NaCl-type PrP: calculated and measured properties

Bulk modulus: calculated: MACE-MPA-0 (machine-learned potential) 75.4 GPa; DFT (PBE) 62.52 GPa; r2SCAN+rVV10 82.2 GPa | measured: 74 GPa (powder, high-pressure synchrotron X-ray diffraction)
Volume: calculated: MACE-MPA-0 (machine-learned potential) 26.29 Å³/atom; LAK 27 Å³/atom; DFT (PBE) 25.12 Å³/atom; DFT (PBEsol) 25.34 Å³/atom; r2SCAN+rVV10 26.24 Å³/atom | measured: 25.41 Å³/atom (diffraction); 25.86 Å³/atom (diffraction)
Density: calculated: DFT (PBE) 5.42 g/cm³; DFT (PBEsol) 5.63 g/cm³; r2SCAN+rVV10 5.44 g/cm³ | measured: 5.72 g/cm³; 5.636 g/cm³ (X-ray)
Lattice constant a: calculated: DFT (PBE) 5.858 Å | measured: 5.908 Å (diffraction); 5.872 Å (NaCl type); 5.88 Å (diffraction)